Computed values

DFT-HSE06 run on trigonal NbZr₂SiC₄ (P3m1) finished: wavenumber of the lowest-lying optical phonon at the Brillouin zone centre (negative if imaginary) = 64.18 cm-1
MACE-MPA-0 (machine-learned potential) run on tetragonal Pb₄CGe₃ (P-4m2), +3% biaxial strain in the (001) plane, other dimensions held finished: wavenumber of the lowest-lying optical phonon at the Brillouin zone centre (negative if imaginary) = 31.52 cm-1
GFN1-xTB (tight binding) run on GeBi2Te4 (R-3m), -3.6% uniaxial strain along [1-100], other dimensions held finished: wavenumber of the lowest-lying optical phonon at the Brillouin zone centre (negative if imaginary) = -146.8 cm-1
DFT-PBEsol run on anatase TiO₂ (I4₁/amd), +1% uniaxial strain along [110] finished: wavenumber of the lowest-lying optical phonon at the Brillouin zone centre (negative if imaginary) = 127.5 cm-1, average κ_L at 300 K = 9.137 W/m-K, lattice thermal conductivity perpendicular to the c axis at 300 K = 11.11 W/m-K, lattice thermal conductivity parallel to c (300 K) = 5.194 W/m-K, average lattice thermal conductivity of the isotopically pure crystal at 300 K = 9.164 W/m-K [experimental value: TiO2 (I41/amd): thermal conductivity 13.9 W/(m K) (film, 345 nm, in the basal plane, 295 K, beam-offset time-domain thermoreflectance), thermal conductivity 4.3 W/(m K) (film, 345 nm, along c, 295 K, time-domain thermoreflectance); TiO2 (anatase, I41/amd): thermal conductivity 5.7 W/(m K) (300 nm polycrystalline sputtered film, through-thickness, electrical conductivity below 3 S/m, pulsed light heating thermoreflectance)]
HSE03 run on tetragonal ZnLaScCd (I-4m2), on the lattice of MgLaScCd finished: wavenumber of the lowest-lying optical phonon at the Brillouin zone centre (negative if imaginary) = 79.36 cm-1
DFT-r2SCAN run on cubic In₂MnZnF₆ (Fm-3m), -2% biaxial strain in the (110) plane finished: wavenumber of the lowest-lying optical phonon at the Brillouin zone centre (negative if imaginary) = -42.07 cm-1
DFT-r2SCAN run on orthorhombic CsH₂I (Pmmn), +0.8% biaxial strain in the (001) plane finished: wavenumber of the lowest-lying optical phonon at the Brillouin zone centre (negative if imaginary) = -167.7 cm-1, direction-averaged optical dielectric constant = 2.633, mean long-wavelength refractive index = 1.623
DFT-r2SCAN run on tetragonal MgCd₂HgSe₄ (I-42m) finished: wavenumber of the lowest-lying optical phonon at the Brillouin zone centre (negative if imaginary) = 33.77 cm-1
MACE-MPA-0+D3(BJ) (machine-learned potential) run on monoclinic In₂S₃ (C2/m) finished: wavenumber of the lowest-lying optical phonon at the Brillouin zone centre (negative if imaginary) = 27.31 cm-1
DFT (LDA) run on orthorhombic YNiB₂ (Amm2) finished: wavenumber of the lowest-lying optical phonon at the Brillouin zone centre (negative if imaginary) = 152.1 cm-1
DFT-r2SCAN run on tetragonal GaAl₄P₂As₃ (I-4m2), -0.75% uniaxial strain along [110] finished: wavenumber of the lowest-lying optical phonon at the Brillouin zone centre (negative if imaginary) = 78.09 cm-1, direction-averaged optical dielectric constant = 8.271, mean long-wavelength refractive index = 2.876
DFT-PBEsol run on orthorhombic MgNiTh₂N₄ (Pmm2) finished: wavenumber of the lowest-lying optical phonon at the Brillouin zone centre (negative if imaginary) = 72.62 cm-1
DFT-PBEsol run on cotunnite-type ZrO₂ finished: wavenumber of the lowest-lying optical phonon at the Brillouin zone centre (negative if imaginary) = 113.4 cm-1, direction-averaged optical dielectric constant = 6.274, mean long-wavelength refractive index = 2.505 [experimental value: ZrO2 (phase not stated): refractive index 2.13; ZrO2 (tetragonal, P42/nmc): electronic permittivity 4.9 (orientation average)]
DFT-HSE06 run on rhombohedral Hf₅Si (R32), on the lattice of Ti5Si finished: wavenumber of the lowest-lying optical phonon at the Brillouin zone centre (negative if imaginary) = 91.36 cm-1
DFT-PBEsol run on Hf2GaAl3 (R-3m) finished: wavenumber of the lowest-lying optical phonon at the Brillouin zone centre (negative if imaginary) = 103.8 cm-1, phonon-limited basal-plane resistivity at 300 K = 32.84 μΩ-cm, c-axis electron-phonon resistivity at 300 K = 26.74 μΩ-cm, λ_ep = 0.141, conduction-electron mean free path at 300 K = 13.74 nm
SevenNet-l3i5 (machine-learned potential) run on cubic CaF₂ (Fm-3m) finished: wavenumber of the lowest-lying optical phonon at the Brillouin zone centre (negative if imaginary) = 216.3 cm-1
PBEsol+D3(BJ) run on tetragonal CuGa₂AsS₂ (I-4m2) finished: wavenumber of the lowest-lying optical phonon at the Brillouin zone centre (negative if imaginary) = 63.89 cm-1
DFT-r2SCAN run on Ba2BiTaO6 (R-3), -1% biaxial strain in the (10-10) plane finished: wavenumber of the lowest-lying optical phonon at the Brillouin zone centre (negative if imaginary) = 56.67 cm-1, direction-averaged optical dielectric constant = 5.152, mean long-wavelength refractive index = 2.270
MACE-MPA-0 (machine-learned potential) run on rhombohedral Ti₂Pt₂GeSi (R3m) finished: wavenumber of the lowest-lying optical phonon at the Brillouin zone centre (negative if imaginary) = 55.54 cm-1
PET-OMAD-S (machine-learned potential) run on rhombohedral Hg₄MgSeTe₄ (R3m) finished: wavenumber of the lowest-lying optical phonon at the Brillouin zone centre (negative if imaginary) = 12.49 cm-1
DFT-PBEsol run on trigonal VWCN (P3m1) finished: wavenumber of the lowest-lying optical phonon at the Brillouin zone centre (negative if imaginary) = 249.4 cm-1
GFN1-xTB (tight binding) run on monoclinic Sn₂GeSi (C2), +2.4% uniaxial strain along [100], other dimensions held finished: wavenumber of the lowest-lying optical phonon at the Brillouin zone centre (negative if imaginary) = 33.21 cm-1
DFT-PBEsol run on cubic BaSr₂Mg (Fm-3m) finished: wavenumber of the lowest-lying optical phonon at the Brillouin zone centre (negative if imaginary) = 80.32 cm-1, conduction-electron mean free path at 300 K = 6.266 nm
SevenNet-0 (machine-learned potential) run on tetragonal Cs₃Au₂I (P4/mmm) finished: wavenumber of the lowest-lying optical phonon at the Brillouin zone centre (negative if imaginary) = 11.63 cm-1